First-principles data

1. tetragonal LaCo2P2 (P4/nmm, No. 129): r²SCAN+rVV10 N(E) within ~0.2 eV of E_F 0.509 states/eV per atom, electron spin polarization in an energy window around E_F -4.78 %, maximum atom-resolved spin moment 0.949 μ_B [expt.: LaCo2P2 (tetragonal ThCr2Si2-type, I4/mmm): ordered moment = 0.44 μB (for Co, neutron powder diffraction)]